Computed values

- Ti4VGe3 (I4/mcm): PET-OMAD-S (machine-learned potential) bulk modulus 141 GPa
- hexagonal Mn3BaAs3 (P63/m), (10-10) face, 15.0 Å film: HSE06 hybrid DFT (remark: doubtful: the result may owe much to the strain of another method's geometry) net moment 1.5 μB/atom
- monoclinic Zr4Se2Te3S3 (Cm): rVV10 bulk modulus 29 GPa
- trigonal Cu2Rh (P-3m1), (0001) face, 6.3 Å film: SevenNet-l3i5 (machine-learned potential) surface energy 1.4 J/m2
- trigonal Zn6Se5Te (P31m): DFT (PBEsol) elastic Debye temperature 260.3 K
- tetragonal MnTa3 (P4/mmm), (110) face, 8.8 Å film: HISS+SOC (remark: doubtful: it includes the strain energy of another functional's geometry) surface energy 3.4 J/m2
- monoclinic WNiO4 (P21/c), (010) face, 4.7 Å film: vdW-DF-cx (remark: doubtful: it includes the strain energy of another functional's geometry) surface energy 0.9 J/m2
- Mg2Ge (P31m): r2SCAN+rVV10 density of states within about 0.4 eV of the Fermi level 0.194 states/eV per atom
- rhombohedral W3Ta2S9Se (R3m), V_W (q = 0) (site 3 of 3), 45-atom cell: rVV10 density of states within about 0.4 eV of the Fermi level 0.357 states/eV per atom
- beta-B3Si, S_Si (site 2 of 2), 1 in 8: B3PW91 calculated widest gap near the Fermi level 1.656 eV, calculated gap between filled and empty levels 1.656 eV; vs measured: undoped B3Si (Imma): band gap = 2.0 eV (diffuse reflectance)
- monoclinic ordered In0.75Ga0.25S (Pm), V_In (q = 0) (site 1 of 3), 32-atom cell, from the pure elements: r2SCAN meta-GGA (remark: doubtful: it includes the strain energy of another functional's geometry) defect formation energy 3.9 eV
- Hf2SnSb3 (P-4m2), neutral Sb vacancy (5-fold site), 24-atom cell: r2SCAN meta-GGA mean outward shift of the defect site's first shell of neighbours 0.132 Å, largest shift of a host atom 0.177 Å
- Pd5Ag4 (I4/mmm), (100) surface, 16.8 Å film: r2SCAN meta-GGA density of states within about 0.2 eV of the Fermi level 0.573 states/eV per atom
- cubic IrW3 (Pm-3n): PET-OMat-S (machine-learned potential) shear modulus (Hill average) 110.7 GPa, Young's modulus (Hill average) 294.6 GPa, elastic constant C11 563.9 GPa, elastic constant C12 152.2 GPa, elastic constant C44 71.20 GPa, Poisson's ratio (Hill average) 0.330
- trigonal Al6CuNiPt2 (P3m1), V_Al (q = 0) (next to 3 Cu and 3 Pt), 30-atom cell: r2SCAN meta-GGA density of states within about 0.4 eV of the Fermi level 0.227 states/eV per atom
- Sr2Mn2SnO8 (C2/m), (110) surface, 15.5 Å film: HISS ionization energy 6.6 eV